DFT results

When ordered Ba0.5Ca0.5S (space group R-3m) is calculated with r²SCAN, the incompressibility is 51 GPa.

When La6Sb3SeS2 (space group C2/m) is calculated with PBEsol, the incompressibility is 67 GPa.

We ran MACE-MPA-0 (machine-learned potential) on Ru3WTi4 (space group P4/mmm) and found that its incompressibility is 209 GPa.

When InLa2Zn3Al4 (space group P-4m2) is calculated with PBEsol, the incompressibility is 77 GPa.

We ran PBEsol on Cr2MnSe4 (space group P-1) and found that its incompressibility is 57 GPa.

We ran PBEsol on ordered CuAl0.5Ga0.5O2 (space group P-6m2) ((2,2) superlattice) and found that its incompressibility is 174 GPa.

When MgSr3O (space group Pm-3m) is calculated with PBEsol, the incompressibility is 34 GPa.

We ran PBEsol on SrMgSn2Al (space group I-4m2) and found that its incompressibility is 44 GPa.

When Au2FeMn3C2 (space group Pm) is calculated with PBEsol, the incompressibility is 187 GPa.

When Al2Ga3InN6 (space group P3m1) is calculated with PBEsol, the incompressibility is 180 GPa.

We ran PBEsol on Cu5ZrP (space group P4/mmm) and found that its incompressibility is 135 GPa.

When Hf2TiSiC4 (space group P3m1) is calculated with PBEsol, the incompressibility is 167 GPa.

We ran PET-OMat-S (machine-learned potential) on Sn5SiC6 (space group Cm) and found that its incompressibility is 110 GPa.

In experiments on TiMgO3 (R-3), the bulk modulus is 161 GPa (single crystal, high-pressure single-crystal X-ray diffraction). We ran PET-OMAD-S+D3(BJ) (machine-learned potential) on LiNbO3-type TiMgO3 and found that its incompressibility is 179 GPa.

When ZrHf3N3 (space group R3m) is calculated with SevenNet-0 (machine-learned potential), the incompressibility is 189 GPa.

When Ba2CN2BrCl (space group Cm) is calculated with SevenNet-0+D3(BJ) (machine-learned potential), the incompressibility is 33 GPa.

When Ag2Ga2Te3S (space group C2) is calculated with PET-OMAD-S+D3(BJ) (machine-learned potential), the incompressibility is 39 GPa.

As measured, InCuSe2 (I-42d) has a bulk modulus of 72 GPa (X-ray diffraction in a diamond anvil cell). We ran r²SCAN on CuAu-ordered InCuSe2 and found that its incompressibility is 61 GPa.

We ran PET-MAD-S 1.6 (machine-learned potential) on La4Y4Bi3Sb (space group I4mm) and found that its incompressibility is 56 GPa.

When ZnHg4Se2Te3 (space group I-4m2) is calculated with PBEsol, the incompressibility is 47 GPa.

We ran PET-OMat-S (machine-learned potential) on Ti4RuPd (space group P4/mmm) and found that its incompressibility is 146 GPa.

We ran AM05 on ScSeF (space group P6_3/mmc) and found that its incompressibility is 104 GPa.

When MnHg5Se2Te4 (space group P3m1) is calculated with MACE-MPA-0 (machine-learned potential) (remark: not the ground state), the incompressibility is 40 GPa.

When Ti2Hf2CN3 (space group P-3m1) is calculated with SevenNet-0 (machine-learned potential), the incompressibility is 291 GPa.

We ran PBEsol on AgPS (space group Pnma) and found that its incompressibility is 66 GPa.

When GaIr2Ta (space group I4/mmm) is calculated with MACE-MPA-0 (machine-learned potential), the incompressibility is 280 GPa.

We ran PET-OMAD-S (machine-learned potential) on Y4AsTe3 (space group Cmmm) and found that its incompressibility is 70 GPa.

We ran PBEsol on LaY2Tl3S3TeSe2 (space group Cm) and found that its incompressibility is 41 GPa.

We ran PBEsol on gamma′-Ni3Ti and found that its incompressibility is 216 GPa.

We ran PBEsol on PdSi2 (space group I4/mcm) and found that its incompressibility is 152 GPa.

When NaAsTe2 (space group R3m) is calculated with PET-MAD-S 1.6+D3(BJ) (machine-learned potential), the incompressibility is 36 GPa.

When Lu2MgN (space group P6_3/mmc) is calculated with PBEsol, the incompressibility is 74 GPa.